Within DFT (r2SCAN), a neutral Zn-on-Hg antisite in HgZnTe2 (P63mc) (32-atom cell, from the pure elements) is found to have a defect formation energy of -0.77 eV.

Within DFT (r2SCAN), the (100) surface of LaRu2Si2 (I4/mmm) (6.3 Å film) is found to have a calculated band gap of 0.00 eV. As measured, bulk LaRu2Si2 (ThCr2Si2 type, I4/mmm) has a band gap of 0 eV (a metal, no gap).

Within DFT (PBEsol), AuCuIn4 (I422, No. 97) is found to have an electronic density of states near the Fermi level (within about 0.4 eV) of 0.341 states/eV per atom.

Within DFT (r2SCAN), BSb (F-43m) is found to have a formation energy from the elements of 0.32 eV per atom.

Within PET-OMAD-S+D3(BJ) (machine-learned potential), Ga12TeS5Se6 (P31m, No. 157) is found to have an atomic volume of 22.2 Å^3/atom.

the (11-20) Zn2SeTe surface (R3m, No. 160) (thickness t = 4.1 Å) was studied in DFT (PBEsol), where its mean NN distance equals 2.423 Å, its film thickness t from the outermost nuclear positions equals 2.777 Å and its smallest interatomic separation equals 2.369 Å.

corundum-type indium oxide was studied in GLLB-SC, where its calculated direct band gap equals 2.950 eV. Measurements on In2O3 (cubic bixbyite, Ia-3) find a band gap of 2.9 eV.

Within DFT (PBE), the (010) surface of Hg3Zn2SeTe4 (Cm) (9.0 Å film) is found to have an IP of 5.13 eV.

Si_Hf^{×} in hafnon (hafnium silicate) (36-atom supercell, referenced to the pure elements) was studied in AM05 (remark: doubtful: it includes the strain energy of another functional's geometry), where its defect formation energy equals 6.83 eV.

Ge_Al (site 2 of 4) in Al4HfZrC5 (Cm, No. 8) (on 1 of 12 sublattice sites) was studied in DFT (PBE), where its electronic density of states near the Fermi level (within about 0.4 eV) equals 0.095 states/eV per atom.

Within PBE+D3(BJ), a 2D sheet of NaLiNb2Br12 (Pc, No. 7) (2 monolayers) is found to have a calculated band gap of 1.40 eV.

Zn5SSe4 (I-4m2, No. 119) was studied in DFT (PBEsol), where its formation energy from the elements equals -0.69 eV per atom.

GaAl4As4Sb (R3m, No. 160) was studied in PET-MAD-S 1.6 (machine-learned potential), where its atomic volume equals 24.2 Å^3/atom.

Within DFT (PBE), La4N3H3 (P2/m, No. 10) (remark: doubtful: it includes the strain energy of another functional's geometry) is found to have a formation energy from the elements of -1.14 eV per atom.

Within DFT-LDA, Sc2AlN3 (I4/mmm) is found to have an atomic volume of 10.1 Å^3/atom.

Within RPBE+D3, Ga_Ge in Li4GeS3O (Cmc21, No. 36) (on 1 of 4 sublattice sites) is found to have a calculated largest eigenvalue gap in the neighborhood of the Fermi level of 1.969 eV and a calculated ε(lowest unoccupied) − ε(highest occupied) of 0.000 eV.

rhombohedral antimony was studied in optB86b-vdW, where its calculated band gap equals 0.00 eV. When Sb (amorphous) is measured, the band gap is 0.1 eV.

Within WC, the (11-20) CuAl surface (R-3m, No. 166) (thickness t = 5.5 Å) is found to have a work function of 3.89 eV.

Li_i^{×} in Li2ClBr (P3m1, No. 156) (36-atom supercell, referenced to the pure elements) was studied in PBE+D3 (remark: doubtful: it includes the strain energy of another functional's geometry), where its defect formation energy equals 1.84 eV.

rutile molybdenum dioxide was studied in DFT (PBE), where its atomic volume equals 11.6 Å^3/atom. Measurements on it find a volume of 11.02 Å³/atom (diffraction).

wurtzite GaAs (P63mc) was studied in hybrid DFT (HSE06), where its calculated band gap equals 1.07 eV. When GaAs (F-43m) is measured, the band gap is 1.43 eV (bulk).

Within DFT (PBE), Ba substituting for Sr in SrGa2H2 (P-3m1) (1 in 8) is found to have an electronic density of states near the Fermi level (within about 0.4 eV) of 0.062 states/eV per atom.

Y2Lu2S5O (C2, No. 5) was studied in MACE-MPA-0 (machine-learned potential), where its formation energy from the elements equals -2.28 eV per atom.

the (100) HgCd2SeTe2 surface (I-4m2, No. 119) (thickness t = 9.2 Å) was studied in revPBE+D3, where its calculated band gap equals 0.98 eV.

RuCo2NiSi8 (P4/mmm, No. 123) was studied in DFT (PBEsol), where its lattice parameter along the a axis equals 5.358 Å and its unit-cell parameter c equals 5.507 Å.

Th2SiGeO8 (I-4m2, No. 119) was studied in DFT (r2SCAN), where its incompressibility equals 172 GPa.

the (11-20) InAlAs2 surface (P3m1, No. 156) (thickness t = 4.1 Å) was studied in DFT (PBEsol), where its calculated direct band gap equals 1.901 eV.

Within rev-vdW-DF2, a 2D sheet of Mo2SeS3 (Cm, No. 8) (2 monolayers) (remark: doubtful) is found to have an E_vac − E_CBM of 4.39 eV.

the (101) CsFe2As2 surface (I4/mmm, No. 139) (thickness t = 3.6 Å) was studied in DFT (PBEsol), where its surface energy equals 0.92 J/m².

Within rev-vdW-DF2, WGeSi (I4mm, No. 107) is found to have an atomic volume of 14.6 Å^3/atom.

Within DFT (r2SCAN), the (110) Cs2YAgF6 surface (Fm-3m, No. 225) (thickness t = 13.3 Å) is found to have a calculated direct band gap of 3.202 eV.

Within DFT (PBEsol), Mo_W^{×} in WMoSi4 (C2/m, No. 12) (36 atoms per supercell) is found to have an electronic density of states near the Fermi level (within about 0.4 eV) of 0.122 states/eV per atom.